Calculated properties

CoNiAl2 (space group Imm2)
functional: DFT-PBE
net magnetization: 0.14 μ_B/atom

SnMn₅Lu (space group Pnma)
functional: DFT-PBE
net magnetization: 0.37 μ_B/atom

rutile MoO2 (space group P42/mnm), started as rutile
functional: DFT-PBE
net magnetization: 0.67 μ_B/atom

SnRuSr₂O₆ (space group Fm3̄m)
functional: DFT-PBEsol
net magnetization: 0.20 μ_B/atom

Ni₃Co₃Mn₂ (space group P4̄m2)
functional: DFT-PBE
remark: doubtful
net magnetization: 1.27 μ_B/atom

PdCo (space group R-3m), -2.25% biaxial strain in the (0001) plane
functional: DFT (r2SCAN)
remark: not the ground state
net magnetization: 0.00 μ_B/atom
observed: unstrained PdCo (alloy, Fm-3m): saturation moment per atom 1.165 μB (magnetic induction)

BaMnAu2 (space group P4/mmm), -0.5% biaxial strain in the (110) plane
functional: DFT-PBE
net magnetization: 1.06 μ_B/atom

SrCaRu2O6 (space group I-42m)
functional: DFT-PBEsol
net magnetization: 0.36 μ_B/atom

Sr3Mg2Gd2Sb6 (space group Pbam)
functional: PBE+U
net magnetization: 1.08 μ_B/atom

Ni₃Co₃Sb₂ (space group P4mm), +1% uniaxial strain along [100]
functional: DFT-PBEsol
net magnetization: 0.14 μ_B/atom

GdBiV2O8 (space group I-4m2)
functional: PBEsol+U
net magnetization: 0.58 μ_B/atom

Pd₃GdAs₂ (space group C2/m)
functional: PBE+U
net magnetization: 0.40 μ_B/atom

TiFeLiO₄ (space group C2)
functional: PBE+U
net magnetization: 0.00 μ_B/atom
observed: TiFeLiO4 (spinel, Fd-3m): saturation moment per atom 0.02 μB (quenched from 1000 °C)

MnNBr (space group P6̄m2)
functional: r²SCANh
remark: not the ground state
net magnetization: 1.33 μ_B/atom

NiPd (space group R3̄m)
functional: DFT (LDA)
net magnetization: 0.50 μ_B/atom

VNbTi₂O₈ (space group Cm)
functional: PBE+U
net magnetization: 0.17 μ_B/atom

cubic CoLaO₃ (space group Pm3̄m), at 10 GPa
functional: r²SCAN+rVV10
remark: doubtful
net magnetization: 0.00 μ_B/atom
observed: CoLaO3 (perovskite, pseudocubic): saturation moment per atom 0.7 μB (10 K, per Co, at 25 kOe in plane; epitaxial film, tensile-strained on SrTiO3/Si(100), SQUID magnetometry)

Fe₂PCl, two-dimensional structure
functional: hybrid DFT (HSE06)
net magnetization: 1.50 μ_B/atom

VO₂ (space group Pmc2₁), +3% biaxial strain in the (001) plane
functional: DFT (LDA)
remark: not the ground state
net magnetization: 0.00 μ_B/atom

ordered Ni₃Ga₀.₅Al₀.₅ (space group P4/mmm), at 3 GPa
functional: DFT (r2SCAN)
net magnetization: 0.22 μ_B/atom

L10 PdFe
functional: DFT (LDA)
net magnetization: 1.65 μ_B/atom
observed: Fe0.5Pd0.5 (alloy, Fm-3m): saturation moment per atom 1.604 μB

Ba2RuNbO6 (space group P4/mmm)
functional: DFT-PBE
net magnetization: 0.12 μ_B/atom

NiMgO₂ (space group R3̄m)
functional: DFT (LDA)
net magnetization: 0.50 μ_B/atom

SnCo₃PtS₂ (space group R3̄m), -1.6% uniaxial strain along [0001]
functional: DFT-PBEsol
net magnetization: 0.38 μ_B/atom